Simulation summary

At the rev-vdW-DF2 level, MnIr3O8 (R-3m) (+1% uniaxial strain along [11-20]) shows a cell parameter a of 6.171 Å, a unit cell dimension c of 12.72 Å, a density ρ of 8.959 g/cm3, an average nearest-neighbor distance of 1.980 Å, a shortest center-to-vertex distance in the Ir coordination polyhedron of 2.005 Å and a distance from Ir to its farthest first-shell neighbor of 2.031 Å. According to HSE12s, FeIr₆Cu (No. 123) (-2.4% uniaxial strain along [110]) has a calculated bandgap of 0.0 eV. According to TM, YCr₂Si₂ (No. 139) (+1% biaxial strain in the (001) plane) has an atomic volume of 16 Å³/atom. According to r²SCAN, Sr₃Ga₂Cu₂O₅Se₂ (No. 139) has an atomic volume of 15 Å³/atom. According to EAM (force field), Ti₄PdCu (No. 123) (remark: doubtful: it relaxed to a cell whose proportions differ from the given one's by over 8%) has an atomic volume of 16 Å³/atom. At the GGA-PBEsol level, Ca₂Pt₂Hg (No. 71) shows a θ_D from elastic constants of 206.3 K. At the r²SCAN level, Lu2NiIrAl4 (Amm2) (+1.5% biaxial strain in the (010) plane) shows a distance from Ni to its farthest first-shell neighbor of 3.010 Å and a relative change in the (010) interplanar spacing of -1.205 %. According to LAK, KYIn₂I₆ (No. 146) has a calculated E_g (direct) of 2.928 eV. According to evGW@r2SCAN, SnSi5N8 (Pm) (+6.75% shear strain between [010] and [001]) has an onset of the high-absorption region (α ≥ 10/μm) of 6.403 eV, a reflectance R at λ = 589 nm of 10.40 %, an index of refraction n for 589 nm light of 1.952, a 589 nm extinction coefficient of 0.000, an index of refraction n for 193 nm light of 2.350 and a 193 nm extinction coefficient of 0.155. At the HSE06+D3 level, C₁₄H₁₂Cl₆Si₂ (No. 2) shows a cell parameter a of 6.438 Å, a unit-cell edge length b of 8.639 Å, a unit cell dimension c of 9.500 Å, a density ρ of 1.610 g/cm3, an average nearest-neighbor distance of 1.318 Å and a shortest center-to-vertex distance in the C coordination polyhedron of 1.082 Å. At the HSE level, CsBH₂F₂ (No. 115) (Pmm2 order with 67% unlike pairs) shows an atomic volume of 18 Å³/atom. At the r²SCAN level, PtNi₂CuTi₄ (No. 99) (on the lattice of PtNi2CuAl4) shows a mean density of states in a window of roughly ±0.2 eV centred on E_F of 1.253 states/eV per atom, a C11 of 232.9 GPa, a C12 of 271.6 GPa, a C13 of 281.3 GPa, a C33 of 247.5 GPa and a C44 of 71.56 GPa. According to HSEsol, AlGaSSe2 (Cm) (Cm order with 71% unlike pairs) (remark: doubtful: it includes the strain energy of another functional's geometry) has an energy relative to the ordered Cc structure of -0.104 meV/atom. At the TASK level, HgCd₂SSe₂ (No. 8) shows a harmonic mean of the directional hole effective masses of 0.295 m0. According to rVV10, Fe2CrCSn (P4/mmm) (-2% biaxial strain in the (001) plane) (remark: doubtful) has an atomic volume of 12 Å³/atom. At the DD-RSH-CAM level, zinc monoselenide (No. 136) (+1.5% biaxial strain in the (100) plane) shows a calculated bandgap of 2.8 eV. In experiments on unstrained ZnSe (F-43m), the band gap is 2.58 eV (298 K, direct). According to HSE12s, Ag₂TeCl₆ (No. 146) (R3 order with 33% unlike pairs) (remark: doubtful: it includes the strain energy of another functional's geometry) has a relative energy vs. the R-3 ordering with 67% heteroatomic pairs of 38.38 meV/atom. According to GGA-PBE, Fe₂Rh₃Au₂P (No. 55) has a cell parameter a of 5.119 Å, a unit-cell edge length b of 10.53 Å and a unit cell dimension c of 4.323 Å. According to TASK, Mg₂LaNi₉ (No. 166) has a mean density of states in a window of roughly ±0.4 eV centred on E_F of 0.844 states/eV per atom. According to GGA-PBEsol, La₄LuZr₃Bi₂Sb₂ (No. 5) has a calculated bandgap of 0.0 eV. At the r²SCAN level, SrIn₂CdCl₆ (No. 146) shows a θ_D from elastic constants of 120.5 K. According to LDA, Cr₂Cu₂SbS₆ (No. 12) (spins up-up-down) has a net magnetic moment μ of 0.1 μ_B/atom. At the HSE level, Zn₃PbTe₄ (No. 215) shows a ΔE_f of -0.4 eV/atom. At the HSE level, Ge₂Te₃ (No. 162) shows a mean density of states in a window of roughly ±0.2 eV centred on E_F of 0.305 states/eV per atom. According to r2SCAN+rVV10, C₁₀H₄F₂O₂Se (No. 62) has an electron effective mass of 2.40 m0. At the GGA-PBEsol level, rubidium germanium trichloride (No. 38) shows a frequency of the lowest Γ-point optical mode (negative values denote imaginary frequencies) of -86.06 1/cm. At the r2SCAN+rVV10 level, Ga₂B₂N₃Sb (No. 160) shows a density ρ of 5.833 g/cm3, an average nearest-neighbor distance of 1.786 Å, a cell parameter a of 2.861 Å, a unit cell dimension c of 39.14 Å and a mean distance between the Sb site and its first-shell neighbors of 2.650 Å. At the WC level, MgPtNiIn (No. 216) shows a mean density of states in a window of roughly ±0.2 eV centred on E_F of 0.515 states/eV per atom and an average Fermi velocity of 6.649 10⁵ m/s. According to GGA-PBEsol, Sr₂Y₂O₅ (No. 123) has a median photon energy hν for optical transitions of 7.502 eV. At the r²SCAN level, NbSn₂ (No. 70) (at 1 GPa) shows an atomic volume of 22 Å³/atom. Measurements on NbSn2 (Fddd) at ambient pressure find a volume of 22.12 Å³/atom (diffraction). According to r²SCAN, Ti3Ru4Zn (R-3m) has a calculated bandgap of 0.0 eV. According to r2SCAN+D3(BJ), ordered TaSe₀.₂₅S₂.₇₅ (No. 6) (+2% biaxial strain in the (010) plane) has a mean density of states in a window of roughly ±0.4 eV centred on E_F of 0.177 states/eV per atom, a strain energy of 5.353 meV/atom and a mean in-plane stress (negative in compression) of 1.983 GPa.